crystal; symmetry; system; functional; result; measured
H2CdSnO4; Pm; -; DFT-PBEsol; "theoretical density 6.151 g/cm^3; mean nearest-neighbour distance 1.425 angstrom; unit-cell parameter a 4.625 angstrom; unit-cell edge length b 3.257 angstrom; length of lattice vector c 5.329 angstrom; ∠(a, c) of the conventional cell 92.40 degrees"; -
Rh2O3(II)-type gallium oxide; -; -; DFT-PBE; "theoretical density 6.324 g/cm^3; mean nearest-neighbour distance 1.965 angstrom; unit-cell parameter a 7.465 angstrom; unit-cell edge length b 5.079 angstrom; length of lattice vector c 5.192 angstrom; average nearest-neighbor distance at the 6-coordinate Ga site 2.040 angstrom"; Ga2O3 (α, R-3c): density 6.4 g/cm³
lithium rhodium oxide (LiRhO2); R-3m; -; DFT-PBEsol; "theoretical density 5.061 g/cm^3; mean nearest-neighbour distance 1.835 angstrom; unit-cell parameter a 3.148 angstrom; length of lattice vector c 16.27 angstrom; average nearest-neighbor distance at the 2-coordinate Li site 1.764 angstrom"; -
Ti-Mo-Ru compound TiMoRu2; P4/mmm; -; DFT-PBEsol; "theoretical density 10.08 g/cm^3; mean nearest-neighbour distance 2.618 angstrom; unit-cell parameter a 2.958 angstrom; length of lattice vector c 6.513 angstrom; average nearest-neighbor distance at the 14-coordinate Mo site 2.866 angstrom"; -
Al2PAs; R3m; -; DFT-PBEsol; "theoretical density 3.064 g/cm^3; mean nearest-neighbour distance 2.393 angstrom; unit-cell parameter a 3.942 angstrom; length of lattice vector c 19.32 angstrom; shortest distance between aluminum and a neighbouring atom 2.371 angstrom"; -
ordered Sn1.5Ge0.5C; Imm2; -; DFT-PBEsol; "theoretical density 6.478 g/cm^3; mean nearest-neighbour distance 2.259 angstrom; unit-cell parameter a 3.753 angstrom; unit-cell edge length b 11.43 angstrom; length of lattice vector c 5.413 angstrom; average Sn-site bond length (first coordination sphere) 2.221 angstrom"; -
Cd3SSeTe; P3m1; -; DFT-PBE; "theoretical density 5.216 g/cm^3; mean nearest-neighbour distance 2.659 angstrom; unit-cell parameter a 4.417 angstrom; length of lattice vector c 10.85 angstrom; average nearest-neighbor distance at the 4-coordinate Cd site 2.712 angstrom"; -
AsGa7P6; R3m; -; DFT-PBEsol; "theoretical density 4.343 g/cm^3; mean nearest-neighbour distance 2.359 angstrom; unit-cell parameter a 3.868 angstrom; length of lattice vector c 66.31 angstrom; average nearest-neighbor distance at the 4-coordinate Ga site 2.369 angstrom"; -
AlGe2O6Ta; Fm-3m; -; DFT-PBEsol; "theoretical density 6.653 g/cm^3; mean nearest-neighbour distance 2.043 angstrom; unit-cell parameter a 7.654 angstrom; average nearest-neighbor distance at the 12-coordinate Ge site 2.707 angstrom"; -
ordered CdS0.5Te0.5; P3m1; -; DFT (LDA); "theoretical density 5.624 g/cm^3; mean nearest-neighbour distance 2.573 angstrom; unit-cell parameter a 4.303 angstrom; length of lattice vector c 7.081 angstrom; average nearest-neighbor distance at the 4-coordinate Cd site 2.648 angstrom"; -
AuInSe2; P3m1; -; DFT-PBEsol; "theoretical density 7.082 g/cm^3; mean nearest-neighbour distance 2.577 angstrom; unit-cell parameter a 4.296 angstrom; length of lattice vector c 6.889 angstrom; average nearest-neighbor distance at the 4-coordinate In site 2.680 angstrom"; -
tungsten tin sulfide (WSn2S6); P-3m1; -; rev-vdW-DF2; "theoretical density 5.340 g/cm^3; mean nearest-neighbour distance 2.530 angstrom; unit-cell parameter a 3.545 angstrom; length of lattice vector c 17.53 angstrom; average nearest-neighbor distance at the 6-coordinate W site 2.478 angstrom"; -
AsB6P3Sb2; Pm; -; DFT-PBEsol; "theoretical density 4.746 g/cm^3; mean nearest-neighbour distance 2.013 angstrom; unit-cell parameter a 5.900 angstrom; unit-cell edge length b 3.395 angstrom; length of lattice vector c 8.317 angstrom; ∠(a, c) of the conventional cell 90.01 degrees"; -
carbon dioxide; P42/mnm; at 9 GPa; DFT-r2SCAN; "theoretical density 3.138 g/cm^3; mean nearest-neighbour distance 1.450 angstrom; shortest distance between carbon and a neighbouring atom 1.450 angstrom"; CO2 (solid, Pa-3) at ambient pressure: density 1.53 g/cm³ (solid)
cubic palladium diselenide; -; +1.5% biaxial strain in the (110) plane; DFT-r2SCAN; "theoretical density 7.155 g/cm^3; mean nearest-neighbour distance 2.462 angstrom; smallest first-neighbour distance of palladium 2.596 angstrom; maximum first-shell bond length around palladium 2.660 angstrom; perpendicular strain ε⊥ along the (110) normal -1.827 %"; unstrained PdSe2 (distorted pyrite-type orthorhombic, Pbca): density 6.77 g/cm³
Ni-Pd-Sn compound Ni3Pd3Sn2; Pm; -; DFT-PBE; "theoretical density 10.26 g/cm^3; mean nearest-neighbour distance 2.669 angstrom; unit-cell parameter a 4.691 angstrom; unit-cell edge length b 4.466 angstrom; length of lattice vector c 5.663 angstrom; ∠(a, c) of the conventional cell 90.41 degrees"; -
BaSb2O6; P-31m; -; DFT-PBE; "theoretical density 5.399 g/cm^3; mean nearest-neighbour distance 2.104 angstrom; unit-cell parameter a 5.387 angstrom; length of lattice vector c 5.836 angstrom; average nearest-neighbor distance at the 6-coordinate Ba site 2.731 angstrom"; a = 5.304, c = 5.76 Å (294 K, diffraction)
ordered ZnSe0.5Te0.5; R3m; -; DFT-r2SCAN; "theoretical density 5.465 g/cm^3; mean nearest-neighbour distance 2.504 angstrom; unit-cell parameter a 4.171 angstrom; length of lattice vector c 20.41 angstrom; average nearest-neighbor distance at the 4-coordinate Zn site 2.555 angstrom"; -
Ag2MgSiTe4; Aem2; -; DFT-PBEsol; "theoretical density 5.287 g/cm^3; mean nearest-neighbour distance 2.630 angstrom; unit-cell parameter a 8.749 angstrom; unit-cell edge length b 8.887 angstrom; length of lattice vector c 12.58 angstrom"; -
Tl3NbSe4; I-43m; -2% biaxial strain in the (110) plane; DFT-PBE; "theoretical density 6.644 g/cm^3; mean nearest-neighbour distance 2.732 angstrom; smallest first-neighbour distance of niobium 2.413 angstrom; maximum first-shell bond length around niobium 2.422 angstrom; perpendicular strain ε⊥ along the (110) normal 2.255 %"; -
calcium zinc oxide (CaZnO2); R-3m; -; DFT-r2SCAN; "theoretical density 4.930 g/cm^3; mean nearest-neighbour distance 2.246 angstrom; unit-cell parameter a 3.222 angstrom; length of lattice vector c 30.90 angstrom; average nearest-neighbor distance at the 6-coordinate Ca site 2.333 angstrom"; -
W8CoPtSi2; P422; -; DFT-PBEsol; "theoretical density 16.88 g/cm^3; mean nearest-neighbour distance 2.502 angstrom; unit-cell parameter a 5.984 angstrom; length of lattice vector c 4.894 angstrom; average nearest-neighbor distance at the 10-coordinate Pt site 2.574 angstrom"; -
rock-salt CsCl; Fm-3m; -; DFT-PBEsol; "theoretical density 3.409 g/cm^3; mean nearest-neighbour distance 3.448 angstrom; unit-cell parameter a 6.897 angstrom; average nearest-neighbor distance at the 6-coordinate Cs site 3.448 angstrom"; density 3.23 g/cm³ (halite type, high-temperature phase), a = 7.02 Å (rocksalt)
ordered Cs0.5K0.5Os2O6; I-4m2; -; DFT-PBEsol; "theoretical density 7.256 g/cm^3; mean nearest-neighbour distance 2.024 angstrom"; -